First-principles data

With HSEsol, we obtain for RuWCN (No. 31) a density of states N(E) averaged over approximately EF ± 0.2 eV of 0.315 states/eV per atom.
Calculations on Lu2AlSi2 (Immm) with r²SCAN yield a volumetric mass density of 7.621 g/cm^3, an average nearest-neighbor distance ⟨dNN⟩ of 2.632 Å, a lattice parameter a of 3.998 Å, a b lattice parameter of 5.624 Å, a lattice parameter c of 8.395 Å and an average distance from the Lu site to its 15 nearest neighbors of 3.203 Å. When it is measured, a = 4.001, b = 5.662, c = 8.416 Å (single crystal, single-crystal X-ray diffraction, on the paper's own axes).
Calculations on WAlO4 (No. 12) ([100]–[010] shear strain: +1.5%) with GGA-PBEsol yield a lowest q = 0 optical phonon frequency ν_opt (minus sign if imaginary) of 155.3 cm⁻¹.
Calculations on GaAl3As3Sb (R3m) with r²SCAN yield a hole effective mass mh* harmonically averaged over directions of 0.204 mₑ.
Calculations on ZrPd2Zn (P63/mmc) with r²SCAN yield a cell volume per atom of 16.9 Å3/atom.
With GGA-PBEsol, we obtain for Cd3MgS3Te (No. 156) a second-order elastic constant C44 of 12.89 GPa, a Poisson's ratio (Voigt–Reuss–Hill average) of 0.365, a polycrystalline longitudinal sound velocity of 3.996 km s⁻¹, a speed of sound (shear waves, polycrystal) of 1.841 km s⁻¹ and a θD from the mean sound velocity of 207.6 K.
With PET-OMat-S (machine-learned potential), we obtain for V2Pd (No. 129) (at a pressure of 4 GPa) a cell volume per atom of 13.8 Å3/atom.
With HISS, we obtain for Be4CdTe5 (No. 119) (ε_[001] = +1.6%, uniaxial) (remark: doubtful: the k-points may have missed a band edge, or a crossing of bands) a calculated VBM–CBM gap of 2.74 eV.
Calculations on CdGaAlSSe3 (No. 1) (+1% biaxial strain parallel to (001)) with HSE12 yield a lowest q = 0 optical phonon frequency ν_opt (minus sign if imaginary) of 67.31 cm⁻¹.
Calculations on Cu6TaVSe8 (No. 115) with LDA+U yield a cell volume per atom of 20.8 Å3/atom.
With HSE06+D3(BJ), we obtain for Nb2AgCl12 (P-1) a calculated VBM–CBM gap of 0.00 eV.
With CHGNet 0.3.0 (machine-learned potential), we obtain for Pb4CdSTe4 (No. 166) (at a pressure of 8 GPa) a cell volume per atom of 28.0 Å3/atom.
With PET-MAD-S 1.6 (machine-learned potential), we obtain for TiNbN2 (No. 25) (remark: without LO-TO splitting) a maximum zone-center phonon frequency (no LO-TO splitting) of 622 cm⁻¹.
Calculations on IrSbTe (P213) with HSE yield a calculated VBM–CBM gap of 1.29 eV.
Calculations on NbPt2 (No. 71) (-1.6% biaxial strain parallel to (001)) with r²SCAN yield a maximum first-shell Nb–neighbour separation r_max of 2.906 Å and a lattice strain Δd/d0 of the (001) planes of 1.395 %.
With MACE-MPA-0 (machine-learned potential), we obtain for LiAuH2 (No. 166) (ε_[11-20] = -3%, uniaxial) a lowest q = 0 optical phonon frequency ν_opt (minus sign if imaginary) of 215.2 cm⁻¹.
Calculations on NaLiNb2S4 (No. 164) with HSE yield a volumetric mass density of 4.303 g/cm^3, an average nearest-neighbor distance ⟨dNN⟩ of 2.534 Å, a lattice parameter a of 3.367 Å, a lattice parameter c of 13.52 Å and an average distance from the Nb site to its 6 nearest neighbors of 2.488 Å.
With PBEsol+DMFT, we obtain for RuNiCu (No. 99) a largest paramagnetic-state d-shell local moment at long times of 0.321 μ_B, a maximum instantaneous local moment of a d shell of 1.597 μ_B and a quasiparticle mass enhancement of 1.614.
Calculations on ZnHfN2 (I41/amd) with MS0 yield a formation energy per atom of -0.95 eV per atom.
With WC, we obtain for BeZnGeSiAs4 (I-4) a me* of 0.31 mₑ.
With GGA-PBEsol, we obtain for NbWTiC3 (No. 156) (keeping the NbWSiC3 lattice) a calculated VBM–CBM gap of 0.00 eV.
With r²SCAN, we obtain for MgLi2SiTe4 (No. 121) (ε_[100] = +1%, uniaxial) an E(ε) − E(0) of 0.220 meV per atom and a longitudinal stress in uniaxial tension (+) or compression (−) of 0.234 GPa.
Calculations on BaRuFeO6 (P312) with r²SCAN (remark: doubtful) yield a lowest q = 0 optical phonon frequency ν_opt (minus sign if imaginary) of 91.12 cm⁻¹.
With GGA-PBEsol, we obtain for CsScGeBr3Cl3 (No. 1) an incompressibility of 14 GPa.
With DD-r²SCANH+SOC, we obtain for Cd2Zn3Se5 (No. 160) a calculated min. direct gap of 1.983 eV.
Calculations on CdZnSSe (No. 160) with r²SCAN+SOC yield a cell volume per atom of 24.0 Å3/atom.
With HSE, we obtain for MgHg2ZnTeS3 (Cm) a cell volume per atom of 25.7 Å3/atom.
With MACE-MPA-0 (machine-learned potential), we obtain for TiPdNiIn (No. 216) (remark: without LO-TO splitting) a maximum zone-center phonon frequency (no LO-TO splitting) of 169 cm⁻¹.
Calculations on MnFe2In3 (No. 65) with r²SCAN yield a formation energy per atom of 0.14 eV per atom.
Calculations on La2ZnGa (No. 123) with GGA-PBEsol yield a lowest q = 0 optical phonon frequency ν_opt (minus sign if imaginary) of 78.15 cm⁻¹.
Calculations on BaY2S2Se2 (No. 66) with r²SCAN yield a static relative permittivity of 9.9.
With HSE, we obtain for RbNaOsO4 (I-4) (remark: without LO-TO splitting) a maximum zone-center phonon frequency (no LO-TO splitting) of 932 cm⁻¹.